[PET-MAD-S 1.6 (machine-learned potential)] GeSi (Pmma) (remark: without LO-TO splitting): highest zone-center phonon frequency = 481 cm-1; vs experiment: Si0.5Ge0.5 (diamond-type random alloy, Fd-3m): highest zone-centre phonon = 490 cm⁻¹ (film, 300 K, Raman scattering)